Simulation summary

Formula; Symmetry; Case; Functional; Remark; Result; experiment
MgGa12; Im-3, no. 204; neutral H interstitial (H_i), 26 atoms/cell; WC; -; DOS near E_F (about ±0.4 eV) 0.369 states/eV per atom; -
Ta11MoIr12; Cm, no. 8; -; r²SCAN; -; DOS near E_F (about ±0.4 eV) 0.696 states/eV per atom; -
BeCdSe2(010); Pmc2_1, no. 26; film thickness 13.9 Å; GGA-PBEsol; -; computed smallest direct gap 1.738 eV; -
Au4Ag(110); C2/m, no. 12; film thickness 3.4 Å; r2SCAN+SOC; doubtful; DOS near E_F (about ±0.2 eV) 0.388 states/eV per atom; -
ZrFe3B2; P6/mmm, no. 191; -; WC; -; "DOS near E_F (about ±0.4 eV) 0.833 states/eV per atom; degree of spin polarisation around E_F -37.47 %; largest single-site spin moment (m_max) 0.915 μ_B"; -
Pd2AsSe; P21/c; (001) surface, 14.2 Å film; r2SCAN+rVV10; -; work function φ 5.1 eV; -
Rb3NaAu2BiSb; Pm, no. 6; -; r²SCAN; -; computed electronic band gap 1.0 eV; -
ordered In0.5Ga0.5MnO3; R3, no. 146; F-on-O substitution (F_O) (3-fold site), substituted fraction x = 1/24; PBE0-1/3; -; "computed largest energy gap near the Fermi level 2.879 eV; computed E_LUMO − E_HOMO 2.879 eV; net spin magnetic moment per cell 33 μ_B; largest single-site spin moment (m_max) 4.335 μ_B"; -
BaPtAl6; P4/mmm, no. 123; neutral Al on the Pt site (Al_Pt), pure-element reservoirs, 32-atom supercell; DFT-LDA; doubtful: it includes the strain energy of another functional's geometry; defect formation enthalpy ΔH_f 2.8 eV; -
HgTl(110); Pm-3m, no. 221; film thickness 8.0 Å; GGA-PBEsol; -; work function φ 3.9 eV; -
B2PSb; R3m, no. 160; -; rev-vdW-DF2; doubtful: it includes the strain energy of another functional's geometry; ΔE_f 0.1 eV/atom; -
Zr3MnAl3Si2; P-62m, no. 189; -; GGA-PBEsol; -; "DOS near E_F (about ±0.2 eV) 0.499 states/eV per atom; G_Hill 89.19 GPa; E_VRH 220.2 GPa; elastic constant C11 231.6 GPa; elastic constant C12 88.11 GPa; elastic constant C13 90.83 GPa"; -
Sr2Cu3Al6(10-10); P-62m, no. 189; film thickness 13.4 Å; rev-vdW-DF2; doubtful: it includes the strain energy of another functional's geometry; surface energy σ 1.0 J/m2; -
CaMg2S3; P-3m1, no. 164; -; PET-MAD-S 1.6 (machine-learned potential); -; bulk modulus B 73 GPa; -
Ti2SiMoC4; P3m1, no. 156; neutral Ti on the Mo site (Ti_Mo) (site 2 of 2), 48 atoms/cell; r²SCAN; -; DOS near E_F (about ±0.4 eV) 0.361 states/eV per atom; -
Ba2V3O9; P21; Nb substituting for V (site 3 of 3), 1 in 6; GGA-PBEsol; -; "net spin magnetic moment per cell 2 μ_B; largest single-site spin moment (m_max) 1.308 μ_B"; -
Sr2Ni3; P-3m1; -; HSE03; -; DOS near E_F (about ±0.2 eV) 0.588 states/eV per atom; -
PdCuZnAl; -; (110) film, about 11 Å thick, with In for the outermost Al; BEEF-vdW; -; work function φ 4.7 eV; -
Pd9AgBi2; P4/mmm, no. 123; neutral O interstitial (O_i), pure-element reservoirs, 24-atom supercell; SevenNet-l3i5 (machine-learned potential); -; defect formation enthalpy ΔH_f 0.5 eV; -
W2Se3Te; Pm; sheet, 2 layers; SOGGA; doubtful; work function φ 5.0 eV; -
Ti2V2C3N; R-3m, no. 166; -; GGA-PBEsol; -; "DOS near E_F (about ±0.2 eV) 0.438 states/eV per atom; G_Hill 212.2 GPa; E_VRH 517.0 GPa; elastic constant C11 578.9 GPa; elastic constant C12 148.6 GPa; elastic constant C13 188.1 GPa"; Ti2V2C3N (alloy, Fm-3m): Young's modulus 450 GPa (sound velocity)
Ca3MnCo2Ru3P6; F222, no. 22; -; PET-OMat-S (machine-learned potential); -; bulk modulus B 81 GPa; -
RbZnP(11-20); P-6m2, no. 187; film thickness 10.1 Å; SG4; -; electron affinity 2.1 eV; -
PdAu4Ag4; I4/mmm, no. 139; -; HSEsol; -; DOS near E_F (about ±0.4 eV) 0.189 states/eV per atom; -